{"formula": "AgGdO2", "sg": "P6_3/mmc", "xc": "PBEsol+SOC", "maximum site-projected spin moment [Bohr magnetons]": 6.721, "largest absolute orbital contribution to an atom's magnetic moment [Bohr magnetons]": 0.021}
{"formula": "Co2Ta", "sg": "Fd-3m", "xc": "AM05", "net spin moment [μ_B/atom]": 0.19}
{"formula": "AlGaK4Li2P4", "sg": "I222", "case": "-0.75% (001) biaxial strain", "xc": "MACE-MPA-0+D3(BJ) (machine-learned potential)", "V/N [Å³/atom]": 21.9}
{"formula": "Ba4Bi5Sn2", "sg": "P2/m", "xc": "HISS", "calculated E_g [eV]": 0.00}
{"formula": "KLiTlBi", "sg": "R3m", "xc": "PET-OMAD-S (machine-learned potential)", "minimum optical phonon frequency ω_min at the Γ point (imaginary modes negative) [cm⁻¹]": 72.68}
{"formula": "C20H17N3O3", "sg": "P1", "case": "at 1.5 GPa", "xc": "SCAN+rVV10", "calculated E_g [eV]": 3.24}
{"formula": "AsNb", "sg": "Pnma", "case": "in the MoAs lattice", "xc": "HSE06", "calculated E_g [eV]": 0.00, "experiment": "unstrained AsNb (I41md): band gap = 0 eV (a metal, no gap)"}
{"formula": "LaFe4Al8", "sg": "I4/mmm", "case": "-1.5% biaxial strain in the (001) plane", "xc": "r²SCAN+rVV10", "density of states N(E) averaged over approximately E_F ± 0.4 eV [states/eV per atom]": 0.508, "near-E_F spin polarization [%]": -41.65, "maximum site-projected spin moment [Bohr magnetons]": 1.984}
{"formula": "Ga2HfO5", "sg": "Cmcm", "xc": "r2SCAN", "energy at which optical absorption first reaches 10 per micrometre [eV]": 5.348, "reflectance at 589 nm [%]": 10.55, "real part of the complex refractive index at 589 nm": 1.962, "imaginary part of the refractive index at 589 nm": 0.000, "real part of the complex refractive index at 193 nm": 2.574, "imaginary part of the refractive index at 193 nm": 0.662}
{"formula": "Ga2TeSe", "sg": "P-6m2", "xc": "HSE06+D3", "remark": "without LO-TO splitting", "highest-frequency Γ mode without LO–TO splitting [cm⁻¹]": 300}
{"formula": "Ag2GeHgSe4", "sg": "Pmn2_1", "case": "biaxially strained by +2% in the (001) plane, cell otherwise fixed", "xc": "PBEsol", "E_strain [meV per atom]": 6.817, "mean biaxial stress (tension positive) [GPa]": 2.106}
{"formula": "C7H5NO5", "sg": "P-1", "case": "biaxially strained by +1.6% in the (100) plane, cell otherwise fixed", "xc": "PET-OMat-S+D3(BJ) (machine-learned potential)", "E_strain [meV per atom]": 0.529, "mean biaxial stress (tension positive) [GPa]": 0.488}
{"formula": "N4Zr5", "sg": "R-3m", "xc": "PET-MAD-S 1.6 (machine-learned potential)", "ΔH_f [eV/atom]": -1.74}
{"formula": "Mn3NbIn8", "sg": "P3m1", "case": "at 10 GPa", "xc": "PBEsol", "V/N [Å³/atom]": 18.9}
{"formula": "Al3GaGe4Se4", "sg": "C2/m", "xc": "rVV10", "energy per atom referenced to the Pm atomic arrangement [meV per atom]": -1.207, "Hill shear modulus [GPa]": 20.26, "E_Hill [GPa]": 51.17, "highest phonon frequency at q = 0 for the cell used in the calculation [cm⁻¹]": 377.2, "ν_H": 0.263}
{"formula": "Cd4La3", "sg": "Immm", "case": "in the La3Ga4 lattice", "xc": "r2SCAN", "density of states N(E) averaged over approximately E_F ± 0.2 eV [states/eV per atom]": 1.343}
{"formula": "GaMnNO", "sg": "Pca2_1", "xc": "PBEsol", "remark": "not the ground state; doubtful: the gap is so narrow that the bands may be crossed or inverted", "calculated E_g [eV]": 0.07}
{"formula": "Ga3HfZn3", "sg": "R-3m", "case": "-0.5% (0001) biaxial strain", "xc": "r2SCAN", "cell parameter a [Å]": 5.475, "lattice parameter c [Å]": 14.21, "calculated density [g cm⁻³]": 7.882, "average nearest-neighbor distance [Å]": 2.738, "distance from hafnium to the closest atom in its first coordination shell [Å]": 2.738, "largest Hf–ligand distance in the first coordination shell [Å]": 2.848}
{"formula": "RbK2Cu3Bi2", "sg": "R-3m", "xc": "PBEsol", "minimum optical phonon frequency ω_min at the Γ point (imaginary modes negative) [cm⁻¹]": -52.40}
{"formula": "C9H7P3", "sg": "P-1", "xc": "HSE06+D3(BJ)", "CBM effective mass [m_0]": 1.31}
{"formula": "AuRuTi4", "sg": "P4/mmm", "xc": "RPA@r²SCAN", "ΔH_f [eV/atom]": -0.41}
{"formula": "PdNi", "sg": "Cmcm", "case": "spins ferromagnetic", "xc": "PBEsol", "density of states N(E) averaged over approximately E_F ± 0.4 eV [states/eV per atom]": 1.586, "near-E_F spin polarization [%]": -60.80, "maximum site-projected spin moment [Bohr magnetons]": 0.799}
{"formula": "Ag2AlBaMg", "sg": "I-4m2", "case": "uniaxial [110] strain of +1%, laterally clamped", "xc": "r2SCAN", "density of states N(E) averaged over approximately E_F ± 0.2 eV [states/eV per atom]": 0.536, "E_strain [meV per atom]": 0.399, "uniaxial normal stress (compression negative) [GPa]": 0.576}
{"formula": "MnNi3Pd", "sg": "I4mm", "xc": "PBEsol+DMFT", "maximum dynamically screened moment of a d shell in the paramagnetic state [Bohr magnetons]": 3.451, "maximum instantaneous local moment of a d shell [Bohr magnetons]": 3.626}